| formula | space group | system | theory | remark | result | experiment |
|---|---|---|---|---|---|---|
| Bi2TiO5 | Cmc21 | phosphorus replacing oxygen (P_O) (1-fold site), substituted fraction x = 1/20 | GAM | doubtful | calculated widest gap near the Fermi level 1.278 eV | - |
| Pb8S5Se3 | P-1 | - | SCAN | - | calculated widest gap near the Fermi level 0.635 eV; calculated gap between filled and empty levels 0.635 eV | - |
| Cd3Zn5Te8 | Pmm2 | neutral cadmium-on-zinc antisite (Cd_Zn) (site 1 of 4), 32-atom simulation cell | r2SCAN | - | calculated widest gap near the Fermi level 1.420 eV; calculated gap between filled and empty levels 1.420 eV | - |
| RbAlSbH | R3m | neutral Rb vacancy, 32-atom cell | r2SCAN | - | calculated widest gap near the Fermi level 2.159 eV; calculated gap between filled and empty levels 0.000 eV | - |
| Li5AlS4 | P21/m | - | DD-RSH-CAM | - | calculated widest gap near the Fermi level 5.606 eV; calculated gap between filled and empty levels 5.606 eV | - |
| VO3 | C2/m | phosphorus replacing oxygen (P_O) (site 3 of 6), P doping level: 8.33% | HSE12s | - | calculated widest gap near the Fermi level 1.275 eV; calculated gap between filled and empty levels 1.275 eV; net spin moment of the cell 3 μB; largest spin moment on one atom 1.498 μB | - |
| KLaGeSe4 | P21 | neutral selenium vacancy (V_Se) (site 2 of 4), 28-atom simulation cell | r2SCANh | - | calculated widest gap near the Fermi level 2.490 eV; calculated gap between filled and empty levels 2.490 eV | - |
| LiBaAlF6 | P312 | neutral fluorine vacancy (V_F), 27-atom simulation cell | DD-RSH-CAM | - | calculated widest gap near the Fermi level 8.062 eV; calculated gap between filled and empty levels 3.942 eV; net spin moment of the cell 1 μB; largest spin moment on one atom 0.122 μB | - |
| Al3As2Sb | P63mc | - | PBEsol | - | calculated widest gap near the Fermi level 0.681 eV; calculated gap between filled and empty levels 0.681 eV | - |
| Li2MgMnF6 | R3 | - | HSE06 | - | calculated widest gap near the Fermi level 5.939 eV; calculated gap between filled and empty levels 5.939 eV; largest spin moment on one atom 4.428 μB | - |
| elpasolite Rb2NaErF6 | - | - | HSE06 | doubtful | calculated widest gap near the Fermi level 6.469 eV | - |
| YScIn2N4 | Cmmm | neutral yttrium vacancy (V_Y), 32-atom simulation cell | HSE06 | doubtful: the run may have ended in a false, metastable or unconverged electronic or spin state | calculated widest gap near the Fermi level 0.930 eV; calculated gap between filled and empty levels 0.000 eV | - |
| 2H-YCuO2 | - | - | HSE12 | - | calculated widest gap near the Fermi level 4.352 eV; calculated gap between filled and empty levels 4.352 eV | YCuO2 (phase not stated): optical gap = 3.5 eV |
| ZrPd2O6 | P-31m | silver replacing palladium (Ag_Pd), substituted fraction x = 1/6 | HSE06 | doubtful | calculated widest gap near the Fermi level 0.519 eV | - |
| YGaAl6N8 | P-42m | - | HSE06 | - | calculated widest gap near the Fermi level 3.931 eV; calculated gap between filled and empty levels 3.931 eV | - |
| α-strontium metatantalate | - | bismuth replacing strontium (Bi_Sr), substituted fraction x = 1/4 | HSE06 | - | calculated widest gap near the Fermi level 4.358 eV; calculated gap between filled and empty levels 0.000 eV | undoped SrTa2O6 (Pnma): band gap = 4.4 eV (powder, diffuse-reflection absorption spectroscopy) |
| TiMo2Se2Te4 | P3m1 | bromine replacing tellurium (Br_Te) (site 2 of 4), substituted fraction x = 1/16 | M06-SX | - | calculated widest gap near the Fermi level 0.649 eV; calculated gap between filled and empty levels 0.000 eV; net spin moment of the cell 1 μB; largest spin moment on one atom 0.156 μB | - |
| InAl2B3N6 | Cm | neutral Al vacancy (4-fold site), 36-atom cell | PBEsol | doubtful: the moment doesn't fit the electron count, so bands are partly filled on this k-mesh | calculated widest gap near the Fermi level 1.541 eV; calculated gap between filled and empty levels 0.000 eV | - |
| Sn6SiO8 | F-43m | - | HSE06 | - | calculated widest gap near the Fermi level 2.219 eV; calculated gap between filled and empty levels 2.219 eV | - |
| K6MnTe4 | P63mc | gallium replacing manganese (Ga_Mn), substituted fraction x = 1/4 | HSE06 | - | calculated widest gap near the Fermi level 1.323 eV; net spin moment of the cell 16 μB; largest spin moment on one atom 4.613 μB | - |
| Al2B5N7 | Cm | tin replacing aluminum (Sn_Al), substituted fraction x = 1/6 | MS-B86bl | doubtful: the cells may differ in a second way, such as a distortion that only some of them made, so their differences needn't come from the stated change | calculated widest gap near the Fermi level 1.507 eV; calculated gap between filled and empty levels 0.000 eV | - |
| K3Ta2NbO9 | Cmmm | neutral tantalum vacancy (V_Ta), 30-atom simulation cell | DD-RSH-CAM | doubtful | calculated widest gap near the Fermi level 1.584 eV | - |
| CdRh2O4 | I41/amd | - | HSE06 | - | calculated widest gap near the Fermi level 2.762 eV; calculated gap between filled and empty levels 2.762 eV | - |
| Cs2KRhF6 | Fm-3m | - | r2SCAN | - | calculated widest gap near the Fermi level 2.755 eV; calculated gap between filled and empty levels 2.755 eV | - |